DFT results

| Formula | Symmetry | Case | Functional | Remark | Result | measured |
|---|---|---|---|---|---|---|
| CuInSi2O6 | R3 | +1% biaxial strain in the (0001) plane, other dimensions held | M06-SX | - | calculated band gap Eg 2.82 eV | - |
| CoSr2N2O8 | C2/m, #12 | - | optPBE-vdW | - | max. atomic spin moment ms 2.516 Bohr magnetons | - |
| AuBr3 (gold bromide) | R-3m, #166 | - | r2SCAN | - | mass density 5.951 g/cc; nearest-neighbor distance averaged over all atoms 2.666 Å; lattice parameter a 4.127 Å; lattice constant c 24.79 Å; average nearest-neighbor distance at the 6-coordinate Au site 2.825 Å | - |
| Sn5C4O | R-3m | - | SOGGA | - | calculated band gap Eg 0.00 eV | - |
| SnGe7Se4Te4 | Pm, #6 | - | LDA | - | calculated band gap Eg 0.45 eV | - |
| D0a Ni3Ta | - | [100] axis strained uniaxially by +2% | PBEsol | - | V/N 12.0 Å³ per atom | unstrained Ni3Ta (Pmmn): volume 12.34 Å³/atom (diffraction) |
| wurtzite CdS | - | (10-10) biaxial strain, ε = +2% | HSE06@PBE | - | calculated band gap Eg 1.96 eV | unstrained CdS (wurtzite, P63mc): band gap 2.42 eV (at Γ) |
| Ba2TiGeO6 | P4/mmm | - | PBEsol | - | optical transition energy (median) 7.484 eV | - |
| intermetallic TiTaCo4Ir2 | Pmm2, #25 | - | PET-OMat-S (machine-learned potential) | - | V/N 12.9 Å³ per atom | - |
| NaTaF6 (sodium tantalum fluoride) | Fm-3m, #225 | - | PET-OMat-S+D3(BJ) (machine-learned potential) | - | V/N 18.6 Å³ per atom | - |
| Co4NiVS8 (cobalt nickel vanadium sulfide) | R3m, #160 | (0001) biaxial strain, ε = +1% | PBEsol | - | electronic density of states near the Fermi level (within about 0.4 eV) 0.516 states/eV per atom; spin polarization around the Fermi energy -7.13 %; max. atomic spin moment ms 0.644 Bohr magnetons; strain-induced change in total energy 1.997 meV atom⁻¹; direction-averaged in-plane stress σip (positive for tension) 2.261 GPa | - |
| AuAgCl6 (gold silver chloride) | P312, #149 | (0001) biaxial strain, ε = +1.5% | HSE06 | - | calculated direct band gap 1.397 eV; strain-induced change in total energy 0.863 meV atom⁻¹; direction-averaged in-plane stress σip (positive for tension) 0.461 GPa | - |
| SrGe2I6 | C2/m, #12 | - | HSE06 | - | calculated direct band gap 3.095 eV | - |
| AlRbSe2O8 | P-3m1, #164 | at 16 gigapascals | optB88-vdW | doubtful | hole effective mass (harmonic mean over directions) 2.229 mₑ | - |
| WTiSn2Se8 (tungsten titanium tin selenide) | C2/m, #12 | (001) biaxial strain, ε = -1% | vdW-DF-C09 | doubtful: the average over energy may be far from the value at the Fermi level itself, and can even change the other way | electronic density of states near the Fermi level (within about 0.4 eV) 0.510 states/eV per atom | - |
| Sn3SiS4Se4 | P2/m, #10 | - | r2SCAN+D3(BJ) | doubtful | hole effective mass (harmonic mean over directions) 0.512 mₑ | - |